First-principles data

crystal  symmetry  functional  volume per atom [Å^3/atom]  measured
Na2MgGeO4  I-4  HSE06  13.3  -
CaRh2Zn3  No. 191  PBEsol  16.6  -
KBiO3  No. 165  HSE06  17.1  -
fluor-topaz (Al2SiO4F2)  -  r2SCAN  9.5  volume = 9.60 Å³/atom (diffraction)